Calculated properties

| formula | symmetry | case | theory | remark | result | expt. |
|---|---|---|---|---|---|---|
| triclinic AgI6Na | P-1 | +1.5% biaxial strain in the (001) plane | AM05 | doubtful: it relaxed to a cell whose proportions differ from the given one's by over 8% | computed direct band gap 0.379 eV | - |
| orthorhombic OPb | Amm2 | - | GW (G0W0 from r2SCAN) | - | computed direct band gap 2.659 eV | OPb (P4/nmm): smallest direct gap = 2.84 eV (300 K, optical absorption) |
| chalcostibite CuS2Sb | - | -3.6% uniaxial strain along [010], other dimensions held | DFT (PBEsol) | - | computed direct band gap 1.105 eV | unstrained CuS2Sb (orthorhombic chalcostibite, Pnma): smallest direct gap = 1.41 eV (powder, UV-VIS-NIR diffuse reflectance) |
| triclinic AtCl2I | P-1 | at 1.5 GPa | optB86b-vdW | - | computed direct band gap 0.669 eV | - |
| CdP2Si chalcopyrite | - | -0.8% uniaxial strain along [110] | GW (G0W0 from r2SCAN) | - | computed direct band gap 2.065 eV | unstrained CdP2Si (I-42d): smallest direct gap = 2.65 eV (298 K) |
| tetragonal HfOSe | P4/nmm | -1.5% biaxial strain in the (110) plane | DFT (PBEsol) | - | computed direct band gap 0.589 eV | - |
| cubic Cs2IrLiO6 | Fm-3m | - | SOGGA11-X | - | computed direct band gap 3.167 eV | - |
| SrZrTeO6 | P312 | - | HSE06 hybrid DFT | - | computed direct band gap 4.714 eV; median optical excitation energy 11.23 eV | - |
| triclinic C6H4F8N2O6 | P-1 | - | HISS | - | computed direct band gap 7.360 eV | - |
| monoclinic C18H12N2O2 | C2 | - | HSE06+D3(BJ) | - | computed direct band gap 3.779 eV | - |
| CsSrCO3F | P-6m2 | -1% biaxial strain in the (11-20) plane | TASK | - | computed direct band gap 7.135 eV | - |
| hexagonal KO | P6_3/mmc | - | GW (G0W0 from PBE) | - | computed direct band gap 5.090 eV | - |
| trigonal Cd2PbSeTe2 | P3m1 | at 1 GPa | LC-ωPBE | - | computed direct band gap 5.477 eV | - |
| rhombohedral LaGaO3 | R-3c | +5.4% shear strain between [0001] and [1-100] | DFT (PBEsol) | - | computed direct band gap 3.728 eV | unstrained LaGaO3 (Pnma): band gap = 4.4 eV |
| CaMgHg2Zn3S7 | Cm | at 0.5 GPa | HSE06 hybrid DFT | - | computed direct band gap 2.418 eV | - |
| cubic Ba2O6SnTi | Fm-3m | -4.5% uniaxial strain along [110], other dimensions held | HLE17 | - | computed direct band gap 3.167 eV | - |
| cubic Ge2In2O7 | - | -1.5% biaxial strain in the (111) plane | r2SCAN meta-GGA | - | computed direct band gap 2.227 eV | unstrained Ge2In2O7 (C2/m): band gap = 4.43 eV |
| orthorhombic CaO3Zr | Pnma | at 4 GPa | r2SCAN meta-GGA | - | computed direct band gap 4.608 eV | - |
| triclinic As2S3 | P-1 | - | rev-vdW-DF2 | - | computed direct band gap 1.805 eV | As2S3 (phase not stated): smallest direct gap = 2.8 eV (single crystal, absorption) |
| monoclinic Hf3SSe3Te2 | Cm | - | HSE06 hybrid DFT | doubtful | computed direct band gap 0.423 eV | - |
| rhombohedral Al3AsIn2P4 | R3m | -0.8% biaxial strain in the (0001) plane | HSE06 hybrid DFT | - | computed direct band gap 1.888 eV; hole effective mass mh* harmonically averaged over directions 0.288 m₀; strain energy per atom 1.560 meV atom⁻¹; mean in-plane normal stress in the tension-positive convention -1.375 GPa | - |
| trigonal Cl6InPbSc | P312 | - | r2SCAN0 | - | computed direct band gap 5.392 eV | - |
| trigonal Na2SSe3Ta2 | P3m1 | - | HSE06 hybrid DFT | - | computed direct band gap 1.529 eV; hole effective mass mh* harmonically averaged over directions 0.605 m₀ | - |
| CsGaTe2 | Ama2 | +1.5% shear strain between [100] and [001] | DFT-LDA | - | computed direct band gap 1.474 eV | - |
| cubic Cs2F6RbSc | Fm-3m | - | mBJ | - | computed direct band gap 8.452 eV | - |
| tetragonal KLiO4W | I-4 | - | GW (G0W0 from HSE06) | - | computed direct band gap 7.689 eV | - |
| orthorhombic Ba2Bi2Sn | Cmc2_1 | - | HSE06 hybrid DFT | - | computed direct band gap 0.595 eV | - |
| orthorhombic BrI | Cmcm | started as Cmc21 | DD-RSH-CAM | - | computed direct band gap 2.213 eV | - |
| monoclinic benzene (C6H6) | - | at 3 GPa | r2SCAN+D3(BJ) | - | computed direct band gap 4.340 eV | - |
| ilmenite-type CaO3Sn | - | -4.5% biaxial strain in the (0001) plane | TPSSh | - | computed direct band gap 4.977 eV | - |
| rhombohedral N2PbZr | R-3m | - | HISS | - | computed direct band gap 1.962 eV; hole effective mass mh* harmonically averaged over directions 0.310 m₀ | - |
| monoclinic Cd2O7Ta2 | C2/m | on the lattice of Ca2Ta2O7 | M05-2X | - | computed direct band gap 7.991 eV | - |